compound & symmetry & system & lab value & theory & remark & work function [eV] \\
\hline
hexagonal Eu(10-11) slab & P63/mmc & film thickness 11.6 Å & Eu (bcc, Im-3m): work function 2.5 eV & HSE & - & 2.6 \\
tetragonal GaRh2Ta(110) slab & P4/mmm & film thickness 8.1 Å & - & r²SCAN+SOC & - & 4.6 \\
PtAg3 & - & (11-20) film, about 8 Å thick ({110} on the underlying cubic axes), with Au for the outermost Ag & - & r²SCAN & - & 4.9 \\
NiCo2Si3 & - & (11-20) slab, ~8 Å thick ({110} of the parent cubic lattice), outermost Co replaced by Mn & - & HSE & - & 4.8 \\
hexagonal AlAgZr(11-20) slab & P63/mmc & film thickness 4.5 Å & - & MS0 & - & 4.3 \\
TaSe2 & Cmce & sheet, 2 layers & TaSe2 (P63/mmc): work function 5.5 eV (film, 4 layers, in-situ ultraviolet photoemission) & rev-vdW-DF2 & - & 5.6 \\
tetragonal Al4Nb2La(100) slab & I4/mmm & film thickness 14.0 Å & - & r²SCAN & - & 4.3 \\
monoclinic AuPdCa2(010) slab & P21/m & film thickness 8.9 Å & - & WC & - & 2.6 \\
tetragonal Ga2Rh2Sr(100) slab & I4/mmm & film thickness 4.3 Å & - & GGA-PBEsol & - & 3.9 \\
Au4MnY & - & (110) slab, roughly 8 angstroms thick & - & AM05 & - & 3.8 \\
rhombohedral Co4Rh(10-11) slab & R-3m & film thickness 8.8 Å & - & optB88-vdW & - & 4.4 \\
monoclinic WCuO4(001) slab & P21/c & film thickness 7.9 Å & - & GGA-PBEsol & not the ground state & 6.4 \\
rhombohedral ScYN2(10-10) slab & R-3m & film thickness 4.8 Å & - & r²SCAN & - & 3.4 \\
IrW & - & (110) slab, t_film ≈ 8 Å, surface ∥ parent {100}_cubic & - & HSE & - & 4.9 \\
alpha-Ti & P63/mmc & (10-11) surface, 6.6 Å film & Ti (P63/mmc): work function 4.33 eV (clean surface in vacuum) & HSE & - & 3.6 \\
Sc4C2F3 & - & N dopant on a C site (N(C)) in a sheet, 1/8 substitution & - & GGA-PBEsol & - & 3.9 \\